Simulation summary

Crystal, Symmetry, Case, Theory, Remark, Result, measured
RhInO4, P21/c, -, DFT-LDA, doubtful: it includes the strain energy of another functional's geometry, formation energy -1.33 eV atom⁻¹, -
monoclinic Ba2BiSbO6, -, -, BLYP, doubtful: it includes the strain energy of another functional's geometry, formation energy -1.95 eV atom⁻¹, -
Zr6Ta3Ir2Rh, #65, -, BEEF-vdW, -, D(E) averaged from about 0.4 eV below to about 0.4 eV above E_F 0.933 states/eV per atom; formation energy referenced to the P4/mmm phases of Zr2TaRh and Zr2TaIr -4.283 meV atom⁻¹, -
CsKLi2ZrSe4, P2, -, r2SCAN meta-GGA, -, average high-frequency dielectric constant 3.779; zero-frequency electronic refractive index (directional average) 1.944, -
1T-HfS2, P-3m1, -, AK13, -, calculated band-gap energy 1.86 eV, band gap = 1.96 eV (indirect)
LaN (lanthanum nitride), #217, in the LaO lattice, DFT (PBEsol), -, calculated band-gap energy 0.56 eV, -
Ag2In, #160, -, BEEF-vdW, -, product of resistivity and electron mean free path along the c direction 10.34 10⁻¹⁶ Ω m², -
AgPt, #129, -, SCAN, -, D(E) averaged from about 0.2 eV below to about 0.2 eV above E_F 0.811 states/eV per atom; average band velocity magnitude at E_F 4.335 10⁵ m/s, -
MgTiCuPt, #216, -, r2SCAN+SOC, -, D(E) averaged from about 0.2 eV below to about 0.2 eV above E_F 0.724 states/eV per atom; average band velocity magnitude at E_F 3.229 10⁵ m/s, -
Al2GeS, I-42d, -0.5% biaxial strain in the (110) plane, HSE06 hybrid DFT, -, calculated band-gap energy 1.75 eV, -
Li2ReCl6, #148, -, rVV10, -, c44 6.34 GPa; maximum site-projected spin moment 2.012 μB; Poisson's ratio from the Hill-averaged bulk and shear moduli 0.269, -
MgGePN, I212121, -, DFT (PBEsol), -, aggregate compressional wave velocity V_P 6.311 km s⁻¹; aggregate shear-wave velocity V_S 3.427 km s⁻¹; Debye temperature from elastic constants 451.5 K, -
Ga2AlNAs2, P3m1, on the lattice of In2AlNAs2, r2SCAN meta-GGA, -, D(E) averaged from about 0.2 eV below to about 0.2 eV above E_F 0.106 states/eV per atom, -
Ag3PS4 (silver thiophosphate), #31, biaxially strained by +0.5% in the (001) plane, DFT-LDA, "doubtful: the k-points may have missed a band edge, or a crossing of bands", calculated band-gap energy 1.21 eV, "unstrained Ag3PS4 (Pmn21): band gap = 2.43 eV (powder, diffuse reflectance)"
TaAu, Cmme, at 10 GPa, r2SCAN+SOC, -, volume 16.7 Å^3/atom, -
Mn (manganese), #166, -, DFT-LDA, -, volume 10.1 Å^3/atom, "Mn (I-43m): volume = 12.21 Å³/atom (298 K, diffraction)"
AlB2N2P, I-4m2, -, DFT (PBEsol), -, aggregate shear-wave velocity V_S 7.197 km s⁻¹; Debye temperature from elastic constants 1124 K, -
Zn3S2Se, #31, -, HSE06 hybrid DFT, -, calculated band-gap energy 2.75 eV, -
Fe4SbAs, Imma, -, PET-OMat-S (machine-learned potential), -, lowest Γ-point phonon frequency excluding acoustic modes (imaginary reported as negative) 76.47 cm^-1, -
Cu2InScO4, #12, -, PET-OMAD-S (machine-learned potential), -, volume 13.1 Å^3/atom, -
Ca2Mg3Al, #166, -, r2SCAN meta-GGA, -, volume 26.2 Å^3/atom, -
CsKCaH4, #107, -, r2SCAN meta-GGA, -, bulk modulus B_0 17 GPa, -
AgIn2AsS2, #119, pressurized to 2 GPa, r2SCAN meta-GGA, -, lowest Γ-point phonon frequency excluding acoustic modes (imaginary reported as negative) 31.69 cm^-1, -
Cu2SiS3, Imm2, -, r2SCAN meta-GGA, -, volume 17.4 Å^3/atom, -